In2Si2O7 (indium disilicate) [C2/m] | HSE | V/N: 12 Å3/atom; vs expt.: volume = 11.89 Å³/atom (300 K, diffraction)
ordered MoS0.5Se1.5 [P3m1], ε_biax = +3% in the (0001) plane, all other strains zero | rev-vdW-DF2 | lowest optical phonon frequency at Γ (imaginary shown as negative): 24.32 cm-1
V2Ni3Pd3 [Fmmm] | r2SCAN+rVV10 | heat of formation: -0.1 eV per atom
Ag2ZnSiSe2Te2 [C2], on the lattice of Ag2CdSiSe2Te2 | r²SCAN | CBM effective mass: 0.09 m0